crystal, symmetry, system, functional, result, experiment
monoclinic Bi2Sb2S3Te3, "Cm, #8", "sheet, 1 ML", PBEsol+D3(BJ), E_vac − E_VBM 5.4 eV, -
orthorhombic strontium chloride(010) surface, "Pnnm, #58", d_slab = 13.3 Å, HSE06@PBE, computed bandgap 6.4 eV, bulk SrCl2 (Fm-3m): band gap = 7.5 eV (Cl K and L2)